{"formula": "Ni2B", "sg": "I4/mcm", "xc": "r2SCAN", "B0 [GPa]": 277, "lab value": "bulk modulus 236.8 GPa (powder, high-pressure X-ray diffraction)"}